Computed values

| crystal | space group | case | experiment | functional | remark | result |
|---|---|---|---|---|---|---|
| C3 Mg2 | C2/m | - | - | HSEsol | - | onset of the high-absorption region (α ≥ 10/μm) 3.489 eV; optical reflectivity at a wavelength of 589 nm 22.99 %; real refractive index (589 nm) 2.842; extinction coefficient k at 589 nm 0.000; real refractive index (193 nm) 1.359; extinction coefficient k at 193 nm 1.430 |
| NiTe | - | sheet, two layers, parallel, Te over a deeper Te | - | r2SCAN+D3(BJ) | - | WF 4.72 eV |
| Al2 Hf1 Ni2 Pd2 Ti1 | P-4m2 | 1/1 superlattice | - | TM | - | density of states within about 0.4 eV of the Fermi energy 0.664 states/eV per atom |
| Ba1 Se4 Sr1 Te2 | P21 | 2/2 superlattice | - | DFT (PBEsol) | - | volume per atom 27.0 Å3/atom |
| S1 Se1 Y1 | Pmmm | 1/1 superlattice | - | revTPSS | - | median optical transition energy 4.872 eV |
| SiS2 | - | sheet, two layers, turned 180°, S over a deeper S | - | HSE12s | - | conduction band minimum below the vacuum level 4.85 eV |
| Cu2 In1 Li1 Pd2 | Imm2 | 1/1 superlattice | - | r2SCAN meta-GGA | - | mean nearest-neighbour (NN) distance of palladium for a coordination number of 6 2.602 Å |
| MoPt2-type VPt2 | Immm | - | a = 2.73, b = 3.8, c = 8.323 Å (diffraction, on the paper's own axes) | r2SCAN meta-GGA | - | cell length a 2.720 Å; cell length b 3.795 Å; c-axis lattice parameter 8.370 Å; ρ_calc 16.95 g/cc; average nearest-neighbor distance ⟨dNN⟩ 2.688 Å; mean nearest-neighbour (NN) distance of platinum for a coordination number of 12 2.737 Å |
| BaLi2O2 | I41/amd | - | - | MACE-MPA-0 (machine-learned potential) | - | GH 26.22 GPa; Hill-averaged Young's modulus 68.02 GPa; stiffness matrix element C11 89.58 GPa; stiffness matrix element C12 17.62 GPa; stiffness matrix element C13 46.70 GPa; stiffness matrix element C33 125.9 GPa |
| Ag2 Al4 Co1 Ni1 | Pmmm | - | - | rVV10 | - | magnetic moment per atom 0.06 μB per atom |
| orthorhombic VIr | - | - | - | r2SCAN meta-GGA | - | density of states within about 0.4 eV of the Fermi energy 0.627 states/eV per atom |
| In1 Nb4 Pd1 | Cmmm | - | - | r2SCAN meta-GGA | - | volume per atom 17.8 Å3/atom |
| ordered In0.5Ga0.5P | P-421m | 2/2 superlattice | In0.5Ga0.5P (alloy, F-43m): band gap 1.85 eV (direct) | SCAN0 | - | computed Eg 2.77 eV |
| B19 TiAu | - | - | - | DFT-LDA | - | density of states within about 0.4 eV of the Fermi energy 1.224 states/eV per atom; spin polarization ratio near the Fermi energy 4.13 % |
| 3R-NbSe2 | - | - | - | rSCAN | - | density of states within about 0.4 eV of the Fermi energy 0.713 states/eV per atom |
| YLu | P-3m1 | 2 + 2 superlattice | - | HSE06 hybrid DFT | - | computed Eg 0.00 eV |
| Pt3 Rb2 S2 Se2 | Cmmm | 2/2 superlattice | - | WC | - | computed Eg 1.13 eV |
| Ag1 Au1 F2 O4 Sr4 | C2/m | - | - | HLE17 | doubtful | hole effective mass mh* harmonically averaged over directions 6.613 m_e |
| RbAuC2 | P42/mmc | - | - | HSE06 hybrid DFT | - | hole effective mass mh* harmonically averaged over directions 0.789 m_e |
| Mo1 Rh1 Ru1 W1 | P4mm | 1/1 superlattice | - | DFT (PBEsol) | - | density of states within about 0.4 eV of the Fermi energy 0.755 states/eV per atom |
| C2 Ge1 Sn1 V4 | P-3m1 | 2/2 superlattice | - | HSE06 hybrid DFT | doubtful: it includes the strain energy of another functional's geometry | ΔEf -0.50 eV atom⁻¹ |
| ordered Sr0.5Ca0.5O | R-3m | 2/2 superlattice | - | rigid-ion Morse (force field) | - | bulk modulus K 95 GPa |
| LaLuO3 | P2/m | 1 + 1 superlattice | - | DFT (PBEsol) | - | volume per atom 14.4 Å3/atom |
| Co3 Ga2 Mn1 | Cmmm | - | - | LDA (VWN) | - | magnetic moment per atom 0.70 μB per atom |
| C1 Cs1 N1 | R3m | - | - | HSE06 hybrid DFT | - | median optical transition energy 12.71 eV |
| Al1 Pd1 Tc1 Ti1 | F-43m | - | - | r2SCAN meta-GGA | doubtful: the average over energy may be far from the value at the Fermi level itself, and can even change the other way | density of states within about 0.4 eV of the Fermi energy 0.211 states/eV per atom |
| ordered Si0.5Ge0.5 | P21 | 2/2 superlattice | - | TPSS | - | median optical transition energy 2.421 eV |
| zircon-type YCrO4 | - | - | - | HSE06 hybrid DFT | - | highest spin moment of any atom 0.992 Bohr magnetons |
| C2 Ta1 Zr1 | P-3m1 | 3/3 superlattice | - | PET-OMAD-S (machine-learned potential) | - | bulk modulus K 258 GPa |
| C2 Cu2 N2 S1 Se1 | P3m1 | 2/2 superlattice | - | DFT (PBEsol) | - | ΔEf 0.22 eV atom⁻¹ |
| Al2 Co2 Ga2 Mn1 | P4mm | 1/1 superlattice | - | MVS | - | magnetic moment per atom 0.45 μB per atom |
| Au2 Cu1 La1 | Cmcm | - | - | vdW-DF3-opt2 | - | density of states within about 0.4 eV of the Fermi energy 0.466 states/eV per atom |